Calculated properties

| formula | space group | system | lab value | functional | remark | result |
|---|---|---|---|---|---|---|
| Al4NiPt2Cu | #65 | - | - | PET-OMat-S (machine-learned potential) | doubtful: it relaxed to a cell whose proportions differ from the given one's by over 8%; without LO-TO splitting | highest Γ-point phonon frequency 357 cm-1 |
| Sb2S2Se | R-3m | at 4.5 GPa | - | r2SCAN+rVV10 | - | mean atomic volume 23.1 Å³ per atom |
| GaZn2CuTe4 | #121 | - | - | r2SCAN0 | - | computed bandgap 2.55 eV |
| ordered Al0.25Ga0.75P | #156 | +3.6% shear strain between [0001] and [1-100] | - | GFN1-xTB (tight binding) | - | lowest q = 0 optical phonon frequency ν_opt (minus sign if imaginary) 58.06 cm-1 |
| NbIn2CsTe4 | #121 | - | - | evGW0@PBEsol | - | computed bandgap 2.16 eV |
| Al3PAsSb | #8 | - | - | PBEsol | - | mean atomic volume 24.0 Å³ per atom |
| Ge5C | #119 | - | - | TPSS | - | density of states within about 0.2 eV of the Fermi energy 0.095 states/eV per atom |
| Al3Ga2PN4 | #160 | - | - | OFR2 | doubtful: it includes the strain energy of another functional's geometry | ΔEf -0.83 eV/atom |
| Bi3S3O2 | #139 | +0.8% biaxial strain in the (001) plane | - | DSH | - | computed smallest direct gap 0.800 eV |
| TaHf3CN3 | #221 | - | - | r2SCAN+SOC | - | ΔEf -1.50 eV/atom |
| RuYNaH6 | #216 | - | - | PBEsol | - | mean atomic volume 9.3 Å³ per atom |
| CdSr2O3 | #71 | - | - | r²SCAN | doubtful | hole effective mass (harmonic mean over directions) 1.175 m_0 |
| Al5As2Sb3 | I-4m2 | - | - | r²SCAN | - | electron effective mass 0.39 m_0 |
| MgO | - | - | volume 9.31 Å³/atom (296 K, diffraction) | r²SCAN | - | mean atomic volume 9.2 Å³ per atom |
| Ag3RbTe2 | #164 | - | - | r2SCAN+D4 | - | ΔEf -0.37 eV/atom |
| SiGeS2Se2 | #74 | - | - | HSE06+D3(BJ) | - | ΔEf -0.52 eV/atom |
| GaAlIn2P2Sb2 | #8 | - | - | r²SCAN | - | mass density 4.827 g cm⁻³; average nearest-neighbor distance ⟨dNN⟩ 2.505 Å; unit-cell parameter a 14.16 Å; cell length b 4.238 Å; lattice parameter c 7.355 Å; lattice angle β of the conventional cell 100.0 ° |
| stannite HgCu2GeS4 | #121 | +0.5% biaxial strain in the (110) plane | unstrained HgCu2GeS4 (high-temperature orthorhombic, Pmn21): band gap 1.6 eV | r²SCAN | - | computed bandgap 0.30 eV |
| YSrSi | #129 | - | - | PBEsol | - | lowest q = 0 optical phonon frequency ν_opt (minus sign if imaginary) 68.96 cm-1; phonon contribution to the basal-plane electrical resistivity at 300 K 97.54 micro-ohm cm; ρc (phonon-limited, 300 K) 132.8 micro-ohm cm; electron-phonon coupling parameter 0.605; electronic mean free path ℓ at 300 K 2.188 nm |
| Si2CSn | #42 | +1.5% biaxial strain in the (010) plane | - | PET-OMAD-S (machine-learned potential) | without LO-TO splitting | highest Γ-point phonon frequency 668 cm-1 |
| In5NP4 | #160 | -3% uniaxial strain along [0001] | - | r²SCAN | - | unit-cell parameter a 4.088 Å; lattice parameter c 48.27 Å; mass density 5.077 g cm⁻³; average nearest-neighbor distance ⟨dNN⟩ 2.427 Å; shortest In–neighbor distance in the first coordination shell 2.152 Å; distance from indium to the furthest atom in its first coordination sphere 2.518 Å |
| BiInScO2 | #107 | +1.2% biaxial strain in the (001) plane | - | r²SCAN | - | density of states within about 0.2 eV of the Fermi energy 0.202 states/eV per atom; elastic strain energy 3.255 meV atom⁻¹; direction-averaged in-plane stress σip (positive for tension) 2.287 GPa |
| InTlRb2O4 | #10 | +1% biaxial strain in the (010) plane | - | r2SCAN0 | - | computed smallest direct gap 3.598 eV |
| NiZnScY | #216 | - | - | PBEsol | - | ΔEf -0.35 eV/atom |